First-principles data

[rSCAN] Mg2Sc2Ni [I4/mmm, no. 139], -2% equibiaxial strain in (001): computed bandgap energy = 0.00 eV
[PBEsol+SOC] DyAg3Ga2 [P6/mmm], on the lattice of DyCu3Ga2: maximum local spin moment = 4.530 μ_B, largest orbital moment magnitude on any atom = 2.587 μ_B
[LDA] NbIrSi [F-43m, no. 216]: average electron effective mass = 0.18 m_e
[HSE] InAlS3 [R3c, no. 161], under uniaxial strain of -4.5% in the [0001] direction, other dimensions fixed: computed bandgap energy = 2.90 eV
[LDA] CaPbF6 [R-3] (remark: doubtful: it relaxed to a cell whose proportions differ from the given one's by over 8%): average electron effective mass = 0.84 m_e
[GFN1-xTB (tight binding)] Mo3SSe4Te [Cm] (remark: doubtful: it relaxed to a cell whose proportions differ from the given one's by over 8%): computed lowest direct bandgap = 1.181 eV
[LDA] ScAgSe2 [P-421m, no. 113]: average electron effective mass = 0.73 m_e
[SOGGA11] NiGaP [F-43m, no. 216], with the lattice vectors of NiAlP (remark: without LO-TO splitting): highest Γ-point phonon frequency = 231 cm⁻¹
[CHGNet 0.3.0 (machine-learned potential)] InGaAl2N4 [I-4]: lowest optical phonon frequency at Γ (imaginary shown as negative) = 163.0 cm⁻¹
[GGA-PBEsol] Sn2PbSi [P3m1, no. 156], with the lattice vectors of Sn2GeSi: N(E) within ~0.2 eV of E_F = 0.172 states/eV per atom
[r²SCAN] B2 LaIn (remark: without LO-TO splitting): highest Γ-point phonon frequency = 100 cm⁻¹
[HSE] InB4P5 [R3m, no. 160]: formation energy from the elements = -0.23 eV atom⁻¹
[MACE-MPA-0 (machine-learned potential)] Rh2PtNiAl4 [R-3m], +3% shear strain between [1-100] and [0001] (remark: without LO-TO splitting): highest Γ-point phonon frequency = 316 cm⁻¹
[LDA] Na5Li3O4 [P-43m, no. 215]: average electron effective mass = 0.42 m_e
[r²SCAN] vacancy-ordered double perovskite Cs2GeCl6: volume = 30.5 Å³/atom [experimental value: volume 29.56 Å³/atom (diffraction)]
[MACE-MPA-0+D3(BJ) (machine-learned potential)] BaTiAs2O8 [P-3, no. 147]: formation energy from the elements = -2.25 eV atom⁻¹
[SevenNet-l3i5 (machine-learned potential)] InGa2AlSb4 [P-42m, no. 111], +2% biaxial (001) strain at constant perpendicular cell length (remark: without LO-TO splitting): highest Γ-point phonon frequency = 242 cm⁻¹
[r²SCAN] MgTiRuIr [F-43m, no. 216], -2% equibiaxial strain in (111): volume = 14.2 Å³/atom
[GGA-PBEsol] Sn4TeSeS6 [R3m, no. 160]: formation energy from the elements = -0.37 eV atom⁻¹
[GGA-PBEsol] In4AlSb3P2 [Cm, no. 8], -0.5% equibiaxial strain in (001) (remark: doubtful: the gap is so narrow that the bands may be crossed or inverted): computed lowest direct bandgap = 0.033 eV
[r2SCAN+D3(BJ)] Pt2PdCu3 [P4/mmm, no. 123]: N(E) within ~0.2 eV of E_F = 0.826 states/eV per atom
[r²SCAN] Tl2SBr5Cl [I4mm, no. 107] (remark: doubtful): hole effective mass (harmonic mean over directions) = 1.071 m_e
[GGA-PBEsol] MgPb3SeSTe2 [Pm, no. 6]: average electron effective mass = 0.28 m_e
[GGA-PBEsol] Na6OS2 [P-3m1]: formation energy from the elements = -1.07 eV atom⁻¹